Simulation summary

With HSE06, we obtain for CaSc2GaZrN5 (P3m1, No. 156) a calculated band gap of 1.85 eV.
With r²SCAN, we obtain for ordered NaCd0.5Zn0.5Br2 (I-42m, No. 121) a calculated band gap of 2.40 eV.
Calculations on CuCdO2 (P2/c, No. 13) with r2SCAN+U yield a calculated band gap of 0.19 eV.
With HSE06, we obtain for TeSeO4 (Pmc21, No. 26) a calculated band gap of 4.16 eV.
Calculations on LiMnMoO4F (Cc, No. 9) with HSE06 yield a calculated band gap of 3.32 eV.
Calculations on YMoSe3 (Pnma) with r2SCAN+rVV10 yield a calculated band gap of 0.81 eV.
Calculations on Sc7Ni3P3S5 (R3m, No. 160) with r²SCAN yield a calculated band gap of 0.00 eV.
Calculations on LiY2TaS6 (Pnma, No. 62) (no spin) with r2SCAN+rVV10 yield a calculated band gap of 0.22 eV.
With GW (G0W0@r2SCAN), we obtain for ordered Rb0.5Li0.5NO3 (I-42d, No. 122) a calculated band gap of 8.15 eV.
Calculations on Cs4CaI6 (R-3c, No. 167) with r²SCAN yield a calculated band gap of 4.45 eV.
Calculations on LiSi2N3 (Imm2, No. 44) with r²SCAN yield a calculated band gap of 3.21 eV. In the lab, LiSi2N3 (Cmc21) shows an optical gap of 6.4 eV (the energy of exciton creation, at an unstated temperature, by diffuse reflectance).
Calculations on AlPSe4 (I-4) with r²SCAN yield a calculated band gap of 1.69 eV.
With r2SCAN+U+rVV10, we obtain for NiFeHfO5 (Pca21) a calculated band gap of 0.65 eV.
With r2SCAN+U+rVV10, we obtain for molybdenum(III) bromide (MoBr3) (P63/mcm, No. 193) a calculated band gap of 3.14 eV.
Calculations on Al3B2 (P3, No. 143) with r²SCAN yield a calculated band gap of 0.00 eV.
With r2SCAN+U, we obtain for PbCuO2 (Imma, No. 74) a calculated band gap of 0.98 eV.
With HSE06, we obtain for AgMg2(PO4)2 (P21/c, No. 14) a calculated band gap of 2.14 eV.
With HSE06, we obtain for AuNO3 (Cmcm, No. 63) a calculated band gap of 1.91 eV.
Calculations on SbSiSe4 (P-1, No. 2) (no spin) with r2SCAN+rVV10 yield a calculated band gap of 1.32 eV.
With r²SCAN, we obtain for CaIn3Ge4 (P2/c, No. 13) a calculated band gap of 0.00 eV.
Calculations on B9C3F15 (R-3, No. 148) with HSE06 yield a calculated band gap of 6.92 eV.
Calculations on Gd2Cr3S12 (P-1) with HSE06 yield a calculated band gap of 0.81 eV.
With r²SCAN, we obtain for tetragonal Nb5Ge3 (no spin) a calculated band gap of 0.00 eV. As measured, Nb5Ge3 (I4/mcm) has a band gap of 0 eV (a metal, no gap).
Calculations on FeMoF6 (P2/c, No. 13) with HSE06 yield a calculated band gap of 1.32 eV.
Calculations on ordered Sr0.5Ca0.5O (P-3m1, No. 164) (no spin) with r²SCAN yield a calculated band gap of 3.48 eV.
Calculations on TiGaSn (P1, No. 1) with r²SCAN yield a calculated band gap of 0.00 eV.
With r²SCAN, we obtain for MnNb2N3 (P63/mmc, No. 194) a calculated band gap of 0.00 eV.
With r2SCAN+rVV10, we obtain for Hf2Se5 (R-3m, No. 166) a calculated band gap of 0.00 eV.
Calculations on B2AsP (I-42d, No. 122) with HSE06 yield a calculated band gap of 1.86 eV.
With r2SCAN0, we obtain for monoclinic sodium aluminum hexafluoride a calculated band gap of 10.82 eV.
Calculations on K8Os3TaNb4O24 (P4/mmm) with HSE06 yield a calculated band gap of 1.31 eV.
With r²SCAN, we obtain for Ba2SrAlN3 (P21/m, No. 11) (no spin) a calculated band gap of 0.50 eV.